Computed values

Formula & Symmetry & System & Method & Remark & Result & expt. \\
\hline
KO3Br & R3m & - & SevenNet-l3i5 (machine-learned potential) & - & volume 18.4 Å³ per atom & volume = 16.95 Å³/atom (diffraction) \\
KLiTe & P4/nmm & -1% [001] uniaxial strain & PET-OMat-S (machine-learned potential) & - & energy relative to the unstrained cell 0.216 meV/atom; uniaxial stress, positive in tension -0.232 GPa & - \\
YCd & Pm$\bar{3}$m & - & PET-OMAD-S (machine-learned potential) & - & volume 25.1 Å³ per atom & volume = 25.72 Å³/atom (diffraction) \\
rock-salt HfC & - & - & r2SCAN meta-GGA & - & resistivity at 300 K 13.1 μΩ cm & resistivity = 45 μΩ cm (rock salt) \\
anti-NiAs-type NbN & - & (0001) plane strained biaxially by -2% & GGA-PBEsol & - & resistivity times mean free path, ρλ (in the basal plane) 26.63 10⁻¹⁶ Ω m²; resistivity times mean free path, ρλ (along c) 18.37 10⁻¹⁶ Ω m²; energy relative to the unstrained cell 20.43 meV/atom; mean in-plane stress, positive in tension -16.29 GPa & - \\
Rb$_2$PtC$_2$ & P$\bar{3}$m1 & - & MS2 & doubtful: it includes the strain energy of another functional's geometry & energy of formation 0.03 eV per atom & - \\
CaCu$_2$Si$_2$ & I4/mmm & - & r2SCAN meta-GGA & - & density of states within about 0.2 eV of the Fermi level 0.291 states/eV per atom; Drude plasma energy (mean over directions) 5.941 eV; Drude plasma energy (in the basal plane) 5.590 eV; Drude plasma energy (along c) 6.588 eV; resistivity times mean free path, ρλ (mean over directions) 12.23 10⁻¹⁶ Ω m²; resistivity times mean free path, ρλ (in the basal plane) 13.86 10⁻¹⁶ Ω m² & - \\
rorisite (CaFCl) & P4/nmm & (001) plane strained biaxially by +3%, remaining dimensions unchanged & HSE06@PBE & - & computed band gap 7.42 eV & - \\
Sr$_2$ZnN$_2$ & I4/mmm & (001) plane strained biaxially by +1.5% & GGA-PBEsol & - & energy relative to the unstrained cell 3.498 meV/atom; mean in-plane stress, positive in tension 2.020 GPa & - \\
ordered Ge$_{0.375}$Si$_{0.625}$ & P$\bar{4}$m2 & - & r2SCAN meta-GGA & - & computed smallest direct gap 0.825 eV & - \\
LaGa$_2$ & P6/mmm & - & r2SCAN meta-GGA & - & density of states within about 0.2 eV of the Fermi level 0.461 states/eV per atom; mean Fermi velocity 5.160 10⁵ m/s; Drude plasma energy (mean over directions) 3.847 eV; Drude plasma energy (in the basal plane) 4.091 eV; Drude plasma energy (along c) 3.304 eV; resistivity times mean free path, ρλ (mean over directions) 18.72 10⁻¹⁶ Ω m² & - \\
AlH$_3$ & R$\bar{3}$c & (10$\bar{1}$0) plane strained biaxially by +2%, remaining dimensions unchanged & MACE-MPA-0 (machine-learned potential) & - & energy relative to the unstrained cell 2.653 meV/atom; mean in-plane stress, positive in tension 2.260 GPa & - \\